antimony oxybromide (SbOBr) [#129], ultrathin sheet, 1 layer by PBE+rVV10L → calculated energy band gap 1.74 eV
Al3 As2 P1(010) slab [#9], 6.0 Å film by PBE → calculated energy band gap 0.18 eV
1T-platinum diselenide [#164], ultrathin sheet, 3 layers by vdW-DF-cx → calculated energy band gap 0.00 eV [measured: PtSe2 (1T bilayer, P-3m1): band gap = 0.62 eV (few layers, film, 2 layers, scanning tunneling spectroscopy)]
W4SeS7 [R3m], sheet, 1 layer by r²SCAN → calculated energy band gap 2.00 eV